Calculated properties

Mg<sub>2</sub>Zn<sub>3</sub>S<sub>4</sub>Se (No. 160)
functional: PET-MAD-S 1.6+D3(BJ) (machine-learned potential)
cell volume per atom: 21.1 A^3/atom

TaSiC<sub>2</sub> (No. 156), under biaxial strain of +1.5% in the (0001) plane
functional: PET-OMAD-S (machine-learned potential)
cell volume per atom: 12.4 A^3/atom

BN (F-43m), at 4.5 GPa
functional: GFN1-xTB (tight binding)
cell volume per atom: 5.8 A^3/atom
lab value: BN (F-43m) at ambient pressure: volume 5.91 Å³/atom (diffraction)

Ruddlesden-Popper Sr<sub>2</sub>TiO<sub>4</sub>
functional: CHGNet 0.3.0 (machine-learned potential)
cell volume per atom: 14.0 A^3/atom
lab value: volume 13.58 Å³/atom (diffraction)

InGa<sub>2</sub>P<sub>2</sub>As (No. 44), +1.2% uniaxial deformation along [100]
functional: MACE-MPA-0 (machine-learned potential)
cell volume per atom: 23.8 A^3/atom

Mo<sub>2</sub>S<sub>3</sub>Se (No. 156), at 1.5 GPa
functional: r²SCAN+D3(BJ)
cell volume per atom: 17.9 A^3/atom

ZrGeSi<sub>2</sub>O<sub>8</sub> (No. 12), under biaxial strain of +1.6% in the (001) plane
functional: r2SCAN
cell volume per atom: 9.5 A^3/atom

OsFeSb<sub>3</sub>As (No. 6)
functional: SevenNet-l3i5 (machine-learned potential)
cell volume per atom: 19.6 A^3/atom

RbKMg<sub>2</sub>F<sub>6</sub> (No. 123), under biaxial strain of -0.8% in the (001) plane
functional: PET-OMat-S (machine-learned potential)
cell volume per atom: 13.6 A^3/atom

VSe (No. 194)
functional: PBEsol
cell volume per atom: 16.8 A^3/atom
lab value: volume 16.59 Å³/atom (diffraction)

Al<sub>2</sub>AsSb (No. 160)
functional: PBEsol
cell volume per atom: 25.9 A^3/atom

Cs2AgInCl6 double perovskite (Fm-3m, #225)
functional: PET-MAD-S 1.6+D3(BJ) (machine-learned potential)
cell volume per atom: 28.5 A^3/atom
lab value: volume 28.68 Å³/atom (213 K, diffraction)

rock-salt ZrAs
functional: rSCAN
cell volume per atom: 20.3 A^3/atom
lab value: ZrAs (P63/mmc): volume 20.16 Å³/atom (diffraction)

cubic SrTiO<sub>3</sub> (No. 221)
functional: LDA
cell volume per atom: 11.5 A^3/atom
lab value: volume 11.91 Å³/atom (diffraction)

SnCdSSe (R3m)
functional: PBEsol
cell volume per atom: 23.1 A^3/atom

MoMn<sub>6</sub>Co (No. 187)
functional: MACE-MPA-0 (machine-learned potential)
cell volume per atom: 11.5 A^3/atom

Cu3AsS4 (P-43m)
functional: PBEsol
cell volume per atom: 17.0 A^3/atom
lab value: Cu3AsS4 (Pmn21): volume 18.37 Å³/atom (diffraction)

AgAl<sub>5</sub>Se<sub>8</sub> (No. 216)
functional: MACE-MPA-0+D3(BJ) (machine-learned potential)
cell volume per atom: 21.4 A^3/atom

HfWN<sub>2</sub> (No. 174), under biaxial strain of +2.25% in the (0001) plane
functional: PET-MAD-S 1.6 (machine-learned potential)
cell volume per atom: 11.9 A^3/atom

Fe<sub>6</sub>GeSi (No. 123), under biaxial strain of +2% in the (001) plane
functional: PBE
cell volume per atom: 11.9 A^3/atom

InSe (No. 140), -3% uniaxial deformation along [001]
functional: PBEsol
cell volume per atom: 26.1 A^3/atom

Pd2Si (Fm-3m), +1% biaxial strain in the (001) plane
functional: BLYP
cell volume per atom: 16.7 A^3/atom
lab value: unstrained Pd2Si (P-62m): volume 13.94 Å³/atom (diffraction)

Sr<sub>3</sub>Zr<sub>2</sub>SnO<sub>9</sub> (No. 123)
functional: PBEsol
cell volume per atom: 13.9 A^3/atom

rock-salt InN
functional: GFN1-xTB (tight binding)
cell volume per atom: 14.4 A^3/atom
lab value: InN (P63mc): volume 15.39 Å³/atom (diffraction)

Hf3Nb3CN5 (P2/m)
functional: PBEsol
cell volume per atom: 11.1 A^3/atom

Ba<sub>2</sub>TiSnO<sub>6</sub> (No. 25), +0.5% uniaxial deformation along [001]
functional: rigid-ion Morse (force field)
remark: doubtful
cell volume per atom: 13.5 A^3/atom

K<sub>2</sub>NaWF<sub>6</sub> (No. 225)
functional: PBE
cell volume per atom: 16.2 A^3/atom

B<sub>3</sub>AlP<sub>2</sub>Sb<sub>2</sub> (No. 38)
functional: PET-OMAD-S (machine-learned potential)
cell volume per atom: 16.6 A^3/atom

Zn3SSeTe (Imm2)
functional: PBE
cell volume per atom: 24.7 A^3/atom

TaGeSi (No. 107), -1% uniaxial deformation along [110]
functional: PET-OMat-S (machine-learned potential)
cell volume per atom: 15.5 A^3/atom

Sn2ZnF6 (Immm)
functional: PET-MAD-S 1.6 (machine-learned potential)
cell volume per atom: 15.3 A^3/atom

chalcopyrite MgSiAs<sub>2</sub>
functional: PET-MAD-S 1.6 (machine-learned potential)
cell volume per atom: 23.5 A^3/atom